Within PBE+U, cubic perovskite SrTiO3 is found to have a calculated smallest direct gap of 2.616 eV. As measured, it has a smallest direct gap of 3.85 eV (spectroscopic ellipsometry at room temperature).
Within PET-MAD-S 1.6 (machine-learned potential), marcasite-type FeSe2 [Pnnm, #58] is found to have a VRH shear modulus G of 90.79 GPa, an isotropic Young's modulus in the Voigt–Reuss–Hill (VRH) scheme of 216.3 GPa, a ν (Hill average) of 0.191, a polycrystalline longitudinal sound velocity of 5.765 km s⁻¹, a S-wave velocity of the polycrystalline material of 3.562 km s⁻¹ and a Debye temperature from elastic constants of 459.1 K. Experimentally, FeSe2 (Pnnm) has a Debye temperature of 366 K (calorimetric, low-temperature limit).
Ga2AlSb3 [P3m1] (+2% biaxial strain in the (10-10) plane) was studied in PBEsol (remark: without LO-TO splitting), where its highest Γ-point phonon frequency equals 310 cm⁻¹.
Mn2FeCo [Pmm2] was studied in PBE (remark: doubtful), where its formation enthalpy equals 0.07 eV atom⁻¹.
Within PBEsol, Ba2HfZrO6 [P4/mmm, #123] (remark: doubtful) is found to have a mh* (harmonic average over directions) of 1.192 m0.
Within PBEsol, dhcp Al is found to have a lowest zone-center optical phonon frequency (negative if imaginary) of 84.65 cm⁻¹.
SiSn [Pm-3m, #221] was studied in vdW-DF-cx, where its atomic volume equals 20.8 Å^3/atom.
Within MACE-MPA-0 (machine-learned potential), GaBN2 [P3m1, #156] (remark: without LO-TO splitting) is found to have a highest Γ-point phonon frequency of 990 cm⁻¹.
Within AM05, an ultrathin sheet of Zr3Cl4F2 is found to have an IP of 3.98 eV.
GdZr2F11 [Ibam, #72] was studied in PBE+U, where its cell length a equals 7.829 Å, its unit cell dimension b equals 10.06 Å and its c equals 10.86 Å.
TaNbN2 [P-6m2, #187] (+4.5% uniaxial strain parallel to [11-20]) was studied in TPSS, where its average DOS within approximately ±0.2 eV of the Fermi level equals 0.069 states/eV per atom.
Within LAK, Mn2ZrTiO6 [R3, #146] is found to have a magnetization M of 0.00 μ_B/atom.
Within PET-OMat-S+D3(BJ) (machine-learned potential), InGa2AlSe4 [P3m1, #156] is found to have a formation enthalpy of -0.55 eV atom⁻¹.
WNb6 [Fmmm, #69] (-2.4% uniaxial strain parallel to [100]) was studied in GFN1-xTB (tight binding), where its atomic volume equals 18.4 Å^3/atom.
Within PET-OMAD-S (machine-learned potential), fluorite-type Al2Cu (remark: without LO-TO splitting) is found to have a highest Γ-point phonon frequency of 283 cm⁻¹.
Within MACE-MPA-0 (machine-learned potential), V2CO [R-3m, #166] is found to have an atomic volume of 10.8 Å^3/atom.
Within PET-OMat-S (machine-learned potential), CoRu [Cmcm] is found to have an atomic volume of 12.1 Å^3/atom.
Within HSE06@PBE, In3P2N [Cmc21, #36] is found to have a calculated smallest direct gap of 1.042 eV.
Ga2AlAs3 [P3m1, #156] was studied in B3LYP, where its calculated smallest direct gap equals 1.895 eV.
BiNbO2 [R-3m, #166] was studied in PBEsol, where its atomic volume equals 17.8 Å^3/atom.
Y2InGaO6 [P-6m2, #187] was studied in SevenNet-0+D3(BJ) (machine-learned potential), where its formation enthalpy equals -2.74 eV atom⁻¹.
RuPb2SbO6 [P4/mmm, #123] (at 4 GPa) was studied in PBE, where its average DOS within approximately ±0.2 eV of the Fermi level equals 0.344 states/eV per atom.
Within PET-OMAD-S (machine-learned potential), cubic Na3SbSe4 is found to have a formation enthalpy of -0.70 eV atom⁻¹.
Within PBE, tetragonal K2SnCl6 [P4/mnc] is found to have a cell length a of 7.201 Å, a c of 10.53 Å, a theoretical density of 2.490 g/cm³, a mean nearest-neighbor separation of 2.664 Å, a shortest center-to-vertex distance in the Sn coordination polyhedron of 2.473 Å and a longest Sn bond length in the first coordination shell of 2.479 Å. Experimentally, K2SnCl6 (P4/mnc) has a = 7.058, c = 9.978 Å (diffraction). Experimentally, K2SnCl6 (cubic, Fm-3m) has a density of 2.71 g/cm³.
Ba2TiPbO6 [P4/mmm, #123] was studied in SevenNet-0 (machine-learned potential), where its atomic volume equals 14.7 Å^3/atom.
Within LDA, In3GaSe2S2 [P3m1, #156] (+3% equibiaxial strain in (0001)) (remark: doubtful: the gap is so narrow that the bands may be inverted) is found to have an electron effective mass m* of 0.35 m0.
InGaSeTe [Cm] (-1.5% biaxial strain in the (100) plane) was studied in PBEsol, where its average DOS within approximately ±0.4 eV of the Fermi level equals 0.402 states/eV per atom, its ΔE vs. the undeformed cell equals 3.989 meV atom⁻¹ and its direction-averaged in-plane stress σip (positive for tension) equals -1.654 GPa.
Within GFN1-xTB (tight binding), Si5GeN8 [Pm, #6] (-2.4% equibiaxial strain in (100)) is found to have a mh* (harmonic average over directions) of 1.843 m0, a ΔE vs. the undeformed cell of 14.12 meV atom⁻¹ and a direction-averaged in-plane stress σip (positive for tension) of -8.324 GPa.
Within PBE, Ca2ZnGe3H2 [Pm] is found to have a cell length a of 4.774 Å, a unit cell dimension b of 4.162 Å, a c of 7.196 Å, a theoretical density of 4.245 g/cm³, a mean nearest-neighbor separation of 2.074 Å and a lattice angle β of the conventional cell of 90.24 deg.
ScPb2BiO6 [Amm2] was studied in vdW-DF, where its calculated Eg equals 0.00 eV.
Within r2SCAN+rVV10, TaWO4 [Cmmm] is found to have an average DOS within approximately ±0.2 eV of the Fermi level of 0.406 states/eV per atom.
Within HSE06@PBE, InGaN2 [P3m1, #156] (+2% biaxial strain parallel to (0001), zero out-of-plane strain) is found to have a calculated smallest direct gap of 0.998 eV. In experiments on In0.5Ga0.5N (alloy, wurtzite, P63mc), the band gap is 1.75 eV (film, 295 K, optical absorption).